- InGa3N4 (P3m1), -3% uniaxial strain along [0001], other dimensions held: PBE+D3(BJ) mh* (harmonic average over directions) 0.472 m_0
- rock-salt BaS, +2% axial strain in the [001] direction: DFT-PBE cell volume per atom 34.1 A^3/atom [measured: unstrained BaS (Fm-3m): volume 32.58 Å³/atom (diffraction)]
- B1 AgCl, -0.8% axial strain in the [001] direction: DFT-PBE frequency of the lowest Γ-point optical mode (negative values denote imaginary frequencies) 88.19 cm⁻¹, mean clamped-ion dielectric constant 4.950, polarization-averaged long-wavelength refractive index 2.225, birefringence (ne − no) 0.020 [measured: unstrained AgCl (Fm-3m): electronic permittivity 4 (square of refractive index), refractive index 2.071 (at 589.3 nm)]
- CdSnO3 (C2/m): DFT-PBE calculated lowest direct bandgap 0.186 eV [measured: CdSnO3 (Pnma): band gap 3.0 eV (powder)]
- Sb2TeSe (R-3m): SevenNet-0 (machine-learned potential) (remark: doubtful: it relaxed to a cell whose proportions differ from the given one's by over 8%; without LO-TO splitting) highest Γ-point phonon frequency 109 cm⁻¹
- GeTaCSn (Pmm2): DFT-PBE cell volume per atom 19.9 A^3/atom
- ordered Mg0.5Cd0.5S0.5Se0.5 (R3m): DFT-PBE (remark: doubtful: it includes the strain energy of another functional's geometry) formation enthalpy -0.88 eV/atom
- Cd2ZnS2Se (Imm2), biaxial ε∥ = -2.4%, (010) plane: Stillinger-Weber (force field) strain energy per atom 12.26 meV per atom, mean in-plane normal stress in the tension-positive convention -3.423 GPa
- hexagonal-diamond Ge (P63/mmc), biaxial ε∥ = +3.6%, (10-10) plane: DFT-PBE frequency of the lowest Γ-point optical mode (negative values denote imaginary frequencies) 55.43 cm⁻¹
- Ni2AuIn3 (Cmmm): DFT-r2SCAN cell volume per atom 18.7 A^3/atom
- ordered Ga0.5Al0.5As0.5Sb0.5 (R3m): PBE+D3(BJ) cell volume per atom 26.2 A^3/atom
- ordered Hf0.5Ti0.5O2 (P21), biaxial ε∥ = +1.6%, (001) plane: DFT-PBEsol unit-cell edge length a 5.024 angstrom, cell parameter along the b axis 5.114 angstrom, cell length c 5.062 angstrom, volumetric mass density 7.535 g/cc, average nearest-neighbor distance 1.995 angstrom, minimum first-shell distance around Hf 2.052 angstrom [measured: unstrained Hf0.5Ti0.5O2 (Pbcn): density 7.21 g/cm³]
- beta1-NiZn, -1% axial strain in the [110] direction: optB88-vdW calculated E_gap 0.00 eV
- Cr2NbN3 (Immm): DFT-PBEsol net magnetic moment μ 0.73 μB/atom
- Sn2GeSe6, 2D slab: DFT-PBE average in-plane Young's modulus of the sheet 60.00 N/m
- NbMnSi2 (Pmn21): PET-OMat-S (machine-learned potential) (remark: without LO-TO splitting) highest Γ-point phonon frequency 431 cm⁻¹